PBEsol run on Zn₂Au₂LaMg (P-3m1) finished: volume = 19.9 Å^3/atom
r2SCAN-L run on Cd₈PtCu₃ (Pm-3m) finished: volume = 21.1 Å^3/atom
SevenNet-l3i5 (machine-learned potential) run on GaRuSr₂ (R3m) finished: bulk modulus K = 26 GPa
r2SCAN+D3(BJ) run on BaHOCl (P63mc), on the lattice of BaHOBr finished: total (electronic + ionic) dielectric constant = 7.4
TM run on YNaO₂ (P6₃/mmc), +1% uniaxial strain parallel to [11-20] finished: volume = 14.0 Å^3/atom [expt.: unstrained YNaO2 (C2/c): volume = 13.62 Å³/atom (diffraction)]
r²SCAN run on Al₂B₆N₅P₃ (P3m1) finished: formation energy from the elements = -0.62 eV/atom
r²SCAN run on GeSi₅N₈ (F-43m), at p = 2 GPa finished: volume = 8.5 Å^3/atom
EAM (force field) run on Cu₅Au₃ (Cmmm), biaxially strained by -1.2% in the (001) plane finished: strain energy Es = 1.918 meV/atom, average in-plane stress (tensile positive) = -1.946 GPa